In3Al4P4As3 in R3m, at 3 GPa / HSE06 hybrid DFT / calculated band gap 1.43 eV
IrB (iridium monoboride) in P4/nmm, No. 129 / HSEsol / calculated band gap 0.00 eV
Nb3 Ni1 in Pm-3n, No. 223 / HSE06 hybrid DFT / calculated band gap 0.00 eV
C2 Ga1 P1 Ti4 in P-6m2, No. 187 / HSE06 hybrid DFT / calculated band gap 0.00 eV
Y2 Zn1 Zr1 in P4mm, No. 99 / vdW-DF3-opt2 / calculated band gap 0.00 eV
Cu1 Ir2 Pt1 in P4/mmm, No. 123 / HSE06 hybrid DFT / calculated band gap 0.00 eV
Hf1 Mo3 N4 in I4/mmm, No. 139 / BEEF-vdW / calculated band gap 0.00 eV
BaSbO3 in R-3, -2.25% biaxial strain in the (11-20) plane, other dimensions held / DFT (PBEsol) / calculated band gap 0.64 eV [expt.: unstrained BaSbO3 (breathing-distorted cubic perovskite, Fm-3m): smallest direct gap = 2.54 eV (powder, 300 K, diffuse reflectance spectroscopy)]
InSe (indium monoselenide) in C2/m, No. 12, +1.5% (100) biaxial strain, out-of-plane dimension fixed / HSE06+D3 / calculated band gap 1.82 eV [expt.: unstrained InSe (phase not stated): band gap = 1.23 eV (single crystal, 298 K, indirect)]
Al1 Ga1 Sc1 Zn1 in Pmmm, No. 47 / r²SCAN+SOC / calculated band gap 0.00 eV
HfGeSe4 in I41/a / optB86b-vdW / calculated band gap 0.00 eV
ordered Mg0.75Zn0.25O in Pm-3m, No. 221 / DFT-LDA / calculated band gap 2.53 eV